Simulation summary

WMoS₄, freestanding sheet / Stillinger-Weber (force field) / mean in-plane stiffness (2D Young's modulus) 110.1 N/m
2H-SiC, +3% biaxial strain in the (0001) plane / EDIP (force field) / volume 10.8 Å3/atom; vs observed: unstrained SiC (P63mc): volume 10.34 Å³/atom (diffraction)
rhombohedral ScYO₃ (R-3c, no. 167) / DFT-HSE06 / calculated direct band gap 4.974 eV
orthorhombic Al₅N₂P₃ (Imm2, no. 44) / DFT-PBEsol / formation energy -0.74 eV/atom